| Compound | Theory | Theoretical band gap [eV] | lab value |
|---|---|---|---|
| orthorhombic cadmium diphosphide | DFT-r2SCAN | 1.62 | CdP2 (P43212): band gap 2.02 eV (single crystal, 293 K) |